## rock-salt CdTe (Fm3̄m), -0.8% uniaxial strain along [001]
rMS-RPBEl results
atomic volume: 28.0 Å3/atom
lab value: unstrained CdTe (F-43m): volume = 34.01 Å³/atom (diffraction)

## Sn₂Pb₂SSe₃ (P3m1)
HSE06 results
atomic volume: 34.4 Å3/atom

## Ba₂Au₂Te₂Se (C2/m)
PBEsol results
atomic volume: 34.3 Å3/atom

## CrCu3 (Pmmn), +1% biaxial strain in the (001) plane
PBEsol results
atomic volume: 12.2 Å3/atom

## cadmium aluminum oxide CdAl₂O₄ (Imma)
PET-OMat-S (machine-learned potential) results
atomic volume: 10.9 Å3/atom

## YRu₂Cd₃ intermetallic (P6/mmm)
r2SCAN+D3(BJ) results
atomic volume: 19.6 Å3/atom

## manganese boride MnB (Cmcm), +3% biaxial strain in the (001) plane
PET-OMat-S (machine-learned potential) results
atomic volume: 8.6 Å3/atom
lab value: unstrained MnB (Pnma): volume = 8.59 Å³/atom (300 K, diffraction)

## BaSr₂Ca₃ intermetallic (P4/mmm), +2% biaxial strain in the (100) plane
PBEsol results
atomic volume: 47.2 Å3/atom

## NbMoAl₆ intermetallic (P4/mmm), -3% uniaxial strain along [001]
rVV10 results
atomic volume: 15.4 Å3/atom

## Ba2STe (P4/nmm)
PBEsol+D3(BJ) results
atomic volume: 39.2 Å3/atom

## K5Co2S4Br (I4mm)
PET-OMat-S (machine-learned potential) results
atomic volume: 27.8 Å3/atom

## BaCaBi (P4/nmm)
PBEsol results
atomic volume: 37.6 Å3/atom

## aluminum lead tantalum oxide AlPb₂TaO₆ (I4/m), at 6 GPa
HSE06 results
atomic volume: 11.7 Å3/atom

## SnPdTe3Se (P3m1), +1.5% biaxial strain in the (0001) plane
PBEsol results
atomic volume: 25.7 Å3/atom

## Ta3Pd (Pm-3n)
HSE06 results
atomic volume: 17.2 Å3/atom

## lanthanum palladium gallium silicide LaPdGa₂Si (I4mm)
r2SCAN results
atomic volume: 19.4 Å3/atom

## Ge-I
GFN1-xTB (tight binding) results
atomic volume: 24.4 Å3/atom
lab value: volume = 22.64 Å³/atom (298 K, diffraction)

## In₄S₂SeTe₃ (Imm2)
PBEsol results
atomic volume: 25.7 Å3/atom

## cesium lithium cadmium selenide CsLiCdSe₂ (C2)
r2SCAN results
atomic volume: 28.8 Å3/atom

## TaPt₂Pd intermetallic (Pmmn)
PBEsol results
atomic volume: 15.2 Å3/atom

## Mn₂PtPdNi₄ intermetallic (Pmm2)
PBEsol results
atomic volume: 12.1 Å3/atom

## MoN (P63/mmc), -1% biaxial strain in the (11-20) plane
HSE06 results
atomic volume: 9.6 Å3/atom
lab value: unstrained MoN (P63mc): volume = 10.01 Å³/atom (diffraction)

## Fe4CoMn4 (I4/mmm)
SevenNet-l3i5 (machine-learned potential) results
atomic volume: 10.9 Å3/atom

## strontium chromium germanide Sr₂Cr₃Ge₂ (Pmma)
PBE results
atomic volume: 22.9 Å3/atom